| crystal | space group | case | method | bulk modulus [GPa] | measured |
|---|---|---|---|---|---|
| MgO | F-43m | - | SevenNet-0 (machine-learned potential) | 111 | MgO (NaCl-type cubic, Fm-3m): bulk modulus 160 GPa (powder, 300 K, synchrotron XRD in diamond-anvil cell) |
| Ir3Hf | Pm-3m | - | revPBE | 268 | bulk modulus 297.9 GPa (sound velocity) |
| ZrNbSr2O6 | P4/mmm | - | MACE-MPA-0 (machine-learned potential) | 159 | - |
| Cu3Au-type PtNi3 | - | - | DFT-PBE | 204 | - |
| NiTlCs2F6 | Fm-3m | - | PET-OMat-S (machine-learned potential) | 48 | - |
| In4N2PSb | Cm | - | PET-OMat-S (machine-learned potential) | 61 | - |
| Ta2YScO8 | C2 | - | DFT-PBEsol | 169 | - |
| Sc | Fm-3m | - | PET-OMat-S (machine-learned potential) | 49 | Sc (hcp, P63/mmc): bulk modulus 54.6 GPa |
| Ba2ZrTaO6 | P4/mmm | - | MACE-MPA-0 (machine-learned potential) | 152 | - |
| zinc blende ZnO | - | - | PBE+D3(BJ) | 136 | ZnO (wurtzite (B4), P63mc): bulk modulus 144 GPa (ultrasonic pulse technique) |
| RuPtIr2Si4 | Pm | - | SevenNet-l3i5 (machine-learned potential) | 197 | - |
| ordered Ga0.75Al0.25P0.25Sb0.75 | Cm | - | PET-MAD-S 1.6 (machine-learned potential) | 54 | - |
| D023 InPd3 | - | started as I4/mmm (form 1) | PET-OMAD-S (machine-learned potential) | 161 | - |
| epsilon-CoSi | - | - | DFT-r2SCAN | 248 | bulk modulus 207 GPa |
| beta-GaNi | - | - | MACE-MPA-0 (machine-learned potential) | 154 | - |
| Na2Te | P63/mmc | - | PBE+D4 | 23 | - |
| ordered Ba0.5Sr0.5ZrO3 | Amm2 | - | MACE-MPA-0 (machine-learned potential) | 136 | - |
| BAl3Sb2As2 | Amm2 | - | PBE+D4 | 70 | - |
| Ni9PtFeMn | Amm2 | - | PET-OMat-S (machine-learned potential) | 188 | - |
| Ca2ZrTiO6 | P4/mmm | - | SevenNet-l3i5 (machine-learned potential) | 167 | - |
| ordered PtPdGe0.5Si1.5 | Pm | - | PET-OMAD-S (machine-learned potential) | 165 | - |
| Sn2AuCu5 | Amm2 | - | PET-OMAD-S (machine-learned potential) | 112 | - |
| PbCsCl3 | Pm-3m | on the lattice of CsPbBr3 | PET-OMat-S (machine-learned potential) | 10 | PbCsCl3 (orthorhombic perovskite, Pnma): bulk modulus 19 GPa (300 K, high-pressure synchrotron powder XRD) |
| HfNF | F-43m | - | PBE+U | 240 | - |